DFT results

* C15 Pt2La: DFT-LDA average volume per atom 19.0 Å³ per atom [lab value: volume 19.63 Å³/atom (diffraction)]
* ordered CdSe0.5Te0.5 (space group P-4m2): PET-OMAD-S (machine-learned potential) c44 18.96 GPa, Poisson's ratio (Voigt–Reuss–Hill average) 0.362, polycrystalline P-wave velocity 3.312 km s⁻¹, transverse elastic wave velocity in the polycrystal 1.539 km s⁻¹, Debye temperature (elastic) 164.0 K
* SrCd (space group Pm-3m): r2SCAN meta-GGA average volume per atom 33.0 Å³ per atom [lab value: volume 32.07 Å³/atom (diffraction)]
* TiRhAl2 (space group P3m1): PET-MAD-S 1.6 (machine-learned potential) c44 55.86 GPa, Poisson's ratio (Voigt–Reuss–Hill average) 0.272, polycrystalline P-wave velocity 6.041 km s⁻¹, transverse elastic wave velocity in the polycrystal 3.380 km s⁻¹, Debye temperature (elastic) 450.7 K
* Pb2CdS2Se (space group P-3m1): DFT (PBEsol) average volume per atom 24.4 Å³ per atom
* Si3NbN4 (space group Pm-3m): DFT (PBE) average volume per atom 10.1 Å³ per atom
* α-beryllium oxide: DFT (PBEsol) bulk modulus 220 GPa [lab value: bulk modulus 220.1 GPa (298 K, isothermal)]
* ordered Sc0.5Al0.5N (space group P3m1), on the lattice of ScGaN2: DFT (PBEsol) average nearest-neighbor distance ⟨dNN⟩ 1.977 Å, mean bond length between the Al site and its 4 nearest neighbours 1.975 Å
* InBPSb (space group R3m), +1.5% biaxial strain in the (0001) plane: vdW-DF-C09 electron effective mass 0.18 m₀
* LiYSe2 (space group R-3m): HSE06@PBE calculated minimum direct band gap 3.688 eV
* ScInAlN3 (space group P3m1): GW (G₀W₀@PBEsol) calculated minimum direct band gap 3.582 eV
* Ti2TaC2N (space group P-3m1): PET-OMAD-S (machine-learned potential) (remark: without LO-TO splitting) top zone-centre optical mode 698 cm⁻¹
* sodium indate (space group R-3m), -0.5% uniaxial strain along [0001]: DFT-LDA average volume per atom 11.9 Å³ per atom
* TiTaC2 (space group P4/mmm): DFT (PBEsol) Debye temperature (elastic) 718.1 K
* WMoSi (space group F-43m): DFT (PBEsol) lowest q = 0 optical phonon frequency ν_opt (minus sign if imaginary) 190.5 cm⁻¹
* ordered Na0.25Li0.75Cl (space group Pm-3m): PET-OMAD-S (machine-learned potential) average volume per atom 17.9 Å³ per atom